DFT results

Y4CAsS2 (I4/mmm) by r²SCAN => E_f -1.7 eV atom⁻¹
Pd3Sb (Cmcm) by PBEsol => net spin moment 0.0 μB per atom
MgHfN2 (R-3m) by r²SCAN => E_f -1.7 eV atom⁻¹
GdPd6Bi (Fm-3m) by PBE => maximum local magnetic moment 6.94 Bohr magnetons, spontaneous magnetization 0.58 T, magnitude of the spin polarisation P at the Fermi energy 8 %, min(E_non-FM) − EFM 2 meV per magnetic atom
Ta3OsAs (P213) by a learned potential, which relaxed it where DFT didn't => equilibrium volume predicted by a machine-learned interatomic potential 16.22 Å^3/atom, formation energy of the structure optimised solely with a machine-learnt potential -0.219 eV atom⁻¹, energy above the convex hull after relaxation with a machine-learned potential alone 262 meV/atom
AgAlTe2 (I-42d) by r2SCAN, on the structure from r2SCAN+rVV10 => ε∞ (r2SCAN) 7.62
Cs3Li3As2 (P-62m) by r²SCAN => ρ_calc 2.84 g/cm³, energy relative to competing phases 130 meV/atom, cohesive energy (E_coh) 2.08 eV atom⁻¹
Th3OsAs2 (P4/nmm) by r²SCAN => ρ_calc 10.80 g/cm³, energy relative to competing phases 38 meV/atom, cohesive energy (E_coh) 6.41 eV atom⁻¹, N(EF) 0.36 per eV per atom
RuPSe (P21/c) by r2SCAN+rVV10 => atomic volume 16 Å^3/atom
Li3BO3 (Pnma) by r2SCAN+rVV10 => ρ_calc 2.07 g/cm³, energy relative to competing phases 38 meV/atom, cohesive energy (E_coh) 5.22 eV atom⁻¹
BaRu5P3 (Cmcm) by PBE => bulk modulus K 173 GPa
FeMoCl6 (P2) by r2SCAN+U+rVV10 => ρ_calc 3.39 g/cm³
Cu2CdO4 (Fd-3m) by r²SCAN => theoretical direct band gap 0.86 eV
AlSeCl (P21/c) by r2SCAN+rVV10 => theoretical band gap 4.4 eV
NpNi4Cd (F-43m) by r²SCAN => volume increase per H atom 5.1 Å3
Eu2SiO4 (C2221) by r²SCAN => atomic volume 15 Å^3/atom; vs measured: Eu2SiO4 (Pnma): volume 14.10 Å³/atom (diffraction)